Computed values

| formula | symmetry | system | method | remark | result | measured |
|---|---|---|---|---|---|---|
| Cu3Mn3PSb2 | P3m1 | - | DFT (PBEsol) | - | density of electronic states g(E) within roughly 0.2 eV on either side of the Fermi level 0.510 states/eV per atom; spin polarization near the Fermi level -26.80 %; max. atomic spin moment m_s 3.912 Bohr magnetons | - |
| NbW2MoS8 | P3m1 | +1% biaxial strain in the (0001) plane | PBE+D3(BJ) | - | lattice parameter along the a axis 3.219 angstrom; length of lattice vector c 23.97 angstrom; theoretical density 6.278 g/cm³; mean nearest-neighbour (NN) spacing 2.426 angstrom; smallest first-neighbour distance of sulfur 2.414 angstrom; maximum distance from S to its first-shell neighbors 2.448 angstrom | - |
| Co2Ni2GeSi3 | Pm | under biaxial strain of -1% in the (001) plane | DFT (PBE) | - | computed bandgap 0.00 eV | - |
| barium zirconate | I4/mcm | - | DFT (r2SCAN) | doubtful | harmonic average of the effective mass of holes over crystal directions 1.385 m₀ | - |
| BaPbSn2O6 | P4/mmm | uniaxial strain ε = +1.6% along [110] | DFT (PBEsol) | - | cell volume per atom 13.9 Å3/atom | - |
| molybdenum diselenide | - | isolated sheet, -1.5% equibiaxial in-plane strain | DFT (PBE) | - | strain energy E_s 6.517 meV atom⁻¹; avg. in-plane σ_2D (tension > 0) -2.140 N/m | - |
| MgSn2ZnO4 | P4mm | - | PBE+D3(BJ) | - | harmonic average of the effective mass of holes over crystal directions 0.684 m₀ | - |
| dicalcium germanide | Pnma | under biaxial strain of -1% in the (001) plane | DFT (r2SCAN) | - | maximum distance from Ge to its first-shell neighbors 3.554 angstrom; out-of-plane strain ε_⊥ for the (001) orientation 0.698 % | - |
| Sn7GeO8 | Cm | - | rev-vdW-DF2 | - | electron band mass 0.35 m₀ | - |
| Zn2SSe | R3m | - | Stillinger-Weber (force field) | - | Hill shear modulus 34.28 GPa; Hill-averaged Young's modulus 90.48 GPa; ΔE (vs. P3m1 phase) 0.00 meV atom⁻¹ | - |
| GeSi5N8 | I-4 | -0.75% uniaxial strain along [110] | SevenNet-l3i5 (machine-learned potential) | - | cell volume per atom 10.0 Å3/atom | - |
| 3C-SiC | F-43m | - | GFN1-xTB (tight binding) | without LO-TO splitting | highest optical phonon frequency at Γ 687 cm^-1 | highest zone-centre phonon 797.5 cm⁻¹ (3C (zinc blende), 292 K, FTIR reflectance) |
| CdBe3Te4 | Cm | - | DFT (LDA) | - | computed bandgap 1.64 eV | - |
| Ba2SrZr3O9 | Pmm2 | - | vdW-DF-cx | doubtful | harmonic average of the effective mass of holes over crystal directions 1.365 m₀ | - |
| TlScS2 | P6_3/mmc | (0001) biaxial strain, ε_∥ = +2%, ε_⊥ = 0 | DFT (PBEsol) | - | lowest Γ-point phonon frequency excluding acoustic modes (imaginary reported as negative) 32.56 cm^-1; average high-frequency dielectric constant 8.992; isotropically averaged refractive index n(λ → ∞) 2.999 | - |
| Sn2PtTe6 | P-3m1 | - | PW91 | - | density of electronic states g(E) within roughly 0.2 eV on either side of the Fermi level 0.489 states/eV per atom | - |
| NaAuSe | P4/nmm | - | DFT (PBEsol) | - | cell volume per atom 22.8 Å3/atom | - |
| MgS2 | R-3m | initial space group C2/m | DFT (PBE) | - | formation energy -0.84 eV per atom | - |
| A15 vanadium-gallium | - | - | DFT (r2SCAN) | - | density of electronic states g(E) within roughly 0.2 eV on either side of the Fermi level 1.719 states/eV per atom | - |
| ZnHgSSe | Pmm2 | under biaxial strain of +1.5% in the (001) plane | DFT (PBEsol) | - | strain energy E_s 1.938 meV atom⁻¹; half-trace of the in-plane stress tensor (compression negative) 0.878 GPa | - |
| CaCu5-type NdPt5 | - | - | DFT (PBE) | - | cell volume per atom 18.8 Å3/atom | volume 18.12 Å³/atom (diffraction) |
| InGaO3 | R32 | - | GLLB-SC | - | computed direct band gap 3.312 eV | InGaO3 (β-Ga2O3 type, C2/m): band gap 3.3 eV (approximate) |
| InAlP2 | Pmn2_1 | - | DFT (PBE) | - | computed direct band gap 1.530 eV | In0.5Al0.5P (zincblende random alloy, F-43m): smallest direct gap 2.6 eV (film, low-temperature optical absorption) |
| NbWCo6 | P-6m2 | antiferromagnetic order between adjacent (0001) planes | DFT (PBEsol) | doubtful: it includes the strain energy of another functional's geometry | E − E(FM start) -1.97 meV per Co atom | - |
| FeNiSi4 | P4/mmm | - | DFT (PBEsol) | - | lowest Γ-point phonon frequency excluding acoustic modes (imaginary reported as negative) 179.2 cm^-1 | - |
| In3PAs2 | Imm2 | - | DFT (PBE) | - | cell volume per atom 28.5 Å3/atom | - |
| RhCu2Al6 | I4/mmm | at 3 GPa | DFT (LDA) | - | lattice parameter along the a axis 4.008 angstrom; length of lattice vector c 17.07 angstrom; theoretical density 4.744 g/cm³; mean nearest-neighbour (NN) spacing 2.452 angstrom; average Rh-site bond length (8 nearest neighbors) 2.476 angstrom | - |
| HZO | P-4m2 | - | DFT (PBEsol) | - | lowest Γ-point phonon frequency excluding acoustic modes (imaginary reported as negative) 98.25 cm^-1; average high-frequency dielectric constant 5.365; isotropically averaged refractive index n(λ → ∞) 2.316; signed birefringence (n_ε − n_ω) -0.115 | - |
| BaCaTi2O6 | P4/mmm | under biaxial strain of +2.4% in the (110) plane | GLLB-SC | - | computed direct band gap 3.883 eV | - |
| YSc3InN5 | Cm | +1.2% uniaxial strain along [010] | DFT (LDA) | - | lattice parameter along the a axis 10.58 angstrom; b-axis lattice constant 3.268 angstrom; length of lattice vector c 7.882 angstrom; theoretical density 5.698 g/cm³; mean nearest-neighbour (NN) spacing 2.209 angstrom; smallest first-neighbour distance of indium 2.266 angstrom | - |
| HfZr2Nb2N5 | R3m | under biaxial strain of -0.8% in the (0001) plane | MACE-MPA-0 (machine-learned potential) | - | strain energy E_s 1.646 meV atom⁻¹; half-trace of the in-plane stress tensor (compression negative) -2.829 GPa | - |
| LiSbOS | R3m | - | SevenNet-l3i5 (machine-learned potential) | - | lowest Γ-point phonon frequency excluding acoustic modes (imaginary reported as negative) -169.2 cm^-1 | - |